First-principles data

La2PbHfO6 (R-3)
functional: DFT (PBE)
unit-cell edge length a: 6.206 Å
lattice parameter c: 14.90 Å
density: 7.615 g/cm^3
nearest-neighbor distance averaged over all atoms: 2.200 Å
shortest O–neighbor distance in the first coordination shell: 2.102 Å
maximum distance from O to its first-shell neighbors: 2.102 Å

MnNbAs2 (P-3m1, trigonal)
functional: DFT (PBE)
atomic volume: 16.9 Å³/atom

LaAgO2 (R-3m, rhombohedral)
functional: DFT (LDA)
atomic volume: 18.7 Å³/atom

Ba3CdTa2O9 (P-3m1), +1.5% biaxial strain in the (0001) plane
functional: HSE06@PBE
calculated electronic band gap: 5.14 eV

ordered Si0.5Ge0.125Sn0.375 (P2, monoclinic)
functional: DFT (PBEsol)
E_form: 0.13 eV/atom

HfPtSi (Pnma, orthorhombic), uniaxial strain ∥ [001]: +1.5%
functional: DFT (PBEsol)
unit-cell edge length a: 6.511 Å
b-axis length: 3.854 Å
lattice parameter c: 7.624 Å
density: 13.95 g/cm^3
nearest-neighbor distance averaged over all atoms: 2.562 Å
shortest Si–neighbor distance in the first coordination shell: 2.482 Å
measured: HfPtSi (Pnma): a = 6.55, b = 3.881, c = 7.505 Å (quoted from experiment, on the paper's own axes)

Ti2CN (P4/mmm, tetragonal), uniaxial strain ∥ [100]: +0.8%
functional: PET-MAD-S 1.6 (machine-learned potential)
remark: without LO-TO splitting
highest phonon wavenumber at q = 0 (without LO–TO splitting): 576 cm^-1

CoNiSi2 (Pmm2, orthorhombic)
functional: DFT (PBEsol)
E_form: -0.56 eV/atom

molybdenum sulfide selenide (P-3m1, trigonal), ε_biax = +1.6% in the (0001) plane, all other strains zero
functional: r²SCAN+D3(BJ)
conduction-band effective mass: 0.56 m_0

Ga3SbS4 (I4/mmm, tetragonal), under biaxial strain of -3% in the (001) plane
functional: DFT (PBEsol)
remark: doubtful
DOS within ~0.2 eV of EF: 0.436 states/eV per atom

LaSi2TaO8 (I-4m2, tetragonal)
functional: DFT (r2SCAN)
remark: without LO-TO splitting
highest phonon wavenumber at q = 0 (without LO–TO splitting): 1053 cm^-1

B2 PdCu (Pm-3m)
functional: revPBE
mean Fermi velocity ⟨vF⟩: 3.879 10⁵ m/s